SnNb2O6 (space group C2/c)
functional: revPBE+D3
ΔH_f: -2.26 eV/atom

chalcopyrite AgAlTe2
functional: SCAN
ΔH_f: -0.39 eV/atom

tetragonal KCuF3 (space group I4/mcm)
functional: RPBE
ΔH_f: -2.02 eV/atom

CsCl-type TmAu (space group Pm-3m)
functional: DFT (PBEsol)
ΔH_f: -0.91 eV/atom

BaFeF4 (space group Cmc2_1)
functional: PBE+D3
ΔH_f: -2.92 eV/atom

EuAuSb (space group P63/mmc)
functional: r²SCAN+rVV10
ΔH_f: -0.99 eV/atom

antifluorite Li2Se
functional: r²SCAN+D3
ΔH_f: -1.46 eV/atom
expt.: formation enthalpy -434.1 kJ/mol (298.15 K)

GdC2 (space group I4/mmm)
functional: DFT (PBEsol)
ΔH_f: -0.19 eV/atom
expt.: formation enthalpy -25 kcal/mol (298 K)

CsCl-type LuIr
functional: MACE-MPA-0 (a learned potential that was trained on PBE), at its own relaxed structure and not DFT's
ΔH_f: -0.97 eV/atom
expt.: formation enthalpy -171 kJ/mol (298 K, high temperature calorimetry)

zinc-blende BeS (space group F-43m)
functional: r2SCAN meta-GGA
ΔH_f: -1.23 eV/atom
expt.: formation enthalpy -234 kJ/mol (298 K)

cubic CdF2
functional: LAK
ΔH_f: -2.72 eV/atom
expt.: formation enthalpy -164.9 kcal/mol, or -2.384 eV/atom (298 K)

Th3P4-type La3Se4
functional: revPBE
ΔH_f: -1.95 eV/atom
expt.: formation enthalpy -1340 kJ/mol (298 K)

sulvanite-type Cu3NbSe4
functional: revTPSS
ΔH_f: -0.43 eV/atom

MAX-phase V2GeC
functional: HSEsol
ΔH_f: -0.62 eV/atom

orthorhombic LaFeO3
functional: BEEF-vdW
ΔH_f: -2.47 eV/atom
expt.: formation enthalpy -1374 kJ/mol, or -2.848 eV/atom (298 K)

CrB-type NiB
functional: RPBE
ΔH_f: -0.23 eV/atom
expt.: formation enthalpy -46.4 kJ/mol (orthorhombic, 298 K)

Ti2AlN (space group P63/mmc)
functional: r2SCAN meta-GGA
ΔH_f: -1.29 eV/atom

Zr5Ge3 (space group P6_3/mcm)
functional: PET-OMat (a learned potential that was trained on PBE), at its own relaxed structure and not DFT's
ΔH_f: -0.81 eV/atom

Ni3TeO6 (space group R3)
functional: B3LYP
ΔH_f: -1.26 eV/atom
expt.: formation enthalpy -1265 kJ/mol (powder, 298 K, transpiration vapour pressure)

cotunnite-type CaH2
functional: PET-MAD (a learned potential that was trained on r²SCAN), at its own relaxed structure and not DFT's
ΔH_f: -0.68 eV/atom
expt.: formation enthalpy -186.2 kJ/mol (298 K)

scheelite-type PbWO4 (space group I4_1/a)
functional: r²SCAN+D4
ΔH_f: -2.12 eV/atom
expt.: formation enthalpy -1121 kJ/mol (298 K, Kubaschewski's thermochemical tables)

FeB-type HfSi
functional: BEEF-vdW, with its ensemble's spread
ΔH_f: -0.79 eV/atom
expt.: formation enthalpy -34 kcal/mol (298 K, listed as formation energy)

stannite Cu2CdSnSe4 (space group I-42m)
functional: revPBE
ΔH_f: -0.35 eV/atom

thorianite (ThO2)
functional: PET-OMat (a learned potential that was trained on PBE), at its own relaxed structure and not DFT's
ΔH_f: -3.90 eV/atom
expt.: formation enthalpy -293 kcal/mol (fluorite, 298 K)

layered perovskite Sr2RuO4 (space group I4/mmm)
functional: MS2
ΔH_f: -2.20 eV/atom

TiB (space group Pnma)
functional: r2SCAN meta-GGA
ΔH_f: -0.89 eV/atom
expt.: formation enthalpy -38.3 kcal/mol (298 K, high-temperature equilibrium)

GdAlO3 perovskite
functional: revPBE
ΔH_f: -3.07 eV/atom
expt.: formation enthalpy -1785 kJ/mol (perovskite, 298 K)

ZB InP
functional: r2SCAN meta-GGA
ΔH_f: -0.38 eV/atom
expt.: formation enthalpy -75 kJ/mol, or -0.39 eV/atom (298 K, thermochemical tables)

kagome-staircase Ni3V2O8
functional: revPBE+D3
remark: D3 may have made this false
ΔH_f: -1.47 eV/atom

monoclinic Li2CO3
functional: revPBE+D3
ΔH_f: -1.90 eV/atom
expt.: formation enthalpy -1215.9 kJ/mol (298 K)

Zr2Ag (space group I4/mmm)
functional: r²SCANh
ΔH_f: -0.10 eV/atom

Ba3Tb2P4S16 (space group Pbcn)
functional: rVV10
ΔH_f: -1.24 eV/atom